RPBE gives Mg3CdO4 (P-43m) a cell volume per atom of 13.7 Å³ per atom.
PBE gives Nb2VCN2 (#139) a cell volume per atom of 10.5 Å³ per atom.
PET-OMAD-S (machine-learned potential) predicts that Ti2NbN3 (#139) has a cell volume per atom of 9.7 Å³ per atom.
PET-OMat-S (machine-learned potential) predicts that ordered Ge1.5Sn1.5N4 (#6) has a cell volume per atom of 14.8 Å³ per atom.
PET-OMAD-S (machine-learned potential) gives PdSn4 (Ccce) a cell volume per atom of 23.5 Å³ per atom. In experiments on it, the volume is 23.55 Å³/atom (diffraction).
PET-MAD-S 1.6 (machine-learned potential) gives cubic strontium fluoride a cell volume per atom of 16.2 Å³ per atom. When it is measured, the volume is 16.26 Å³/atom (diffraction).
PBE predicts that SnSeS (#74) has a cell volume per atom of 26.3 Å³ per atom.
MACE-MPA-0+D3(BJ) (machine-learned potential) gives Bi4TeS3Se2 (#10) a cell volume per atom of 28.0 Å³ per atom.
PBE+D3(BJ) predicts that BiSbTe2S (#8) has a cell volume per atom of 30.2 Å³ per atom.
PBE predicts that HfNbZr4Ti2Si8 (#6) has a cell volume per atom of 16.7 Å³ per atom.
PBE gives LaLuS3 (P21/m) a cell volume per atom of 24.7 Å³ per atom.
MACE-MPA-0 (machine-learned potential) predicts that beta-diantimony tetroxide has a cell volume per atom of 13.8 Å³ per atom. Measurements on SbO2 (C2/c) find a volume of 12.66 Å³/atom (diffraction).
r²SCAN+D3(BJ) gives ordered Zr0.5Ti0.5O2 (#119) a cell volume per atom of 12.8 Å³ per atom.
PBEsol predicts that InGaNSb (R3m) has a cell volume per atom of 21.4 Å³ per atom.
r2SCAN predicts that cesium hexafluorobismuthate (#148) has a cell volume per atom of 18.4 Å³ per atom. In experiments on CsBiF6 (R-3), the volume is 18.78 Å³/atom (diffraction).
PET-OMat-S (machine-learned potential) predicts that CoPdNi (#156) has a cell volume per atom of 12.5 Å³ per atom.